Task: estimate the DFT-r2SCAN result for CaPtGe (No. 62).
Answer: formation enthalpy -1.0 eV/atom

Task: estimate the HSE06+D3 result for KH (Pm-3m).
Answer: formation enthalpy -0.3 eV/atom
Measurements on KH (Fm-3m) find a formation enthalpy of -57.74 kJ/mol (powder, 298.15 K, National Bureau of Standards evaluation of thermochemical measurements).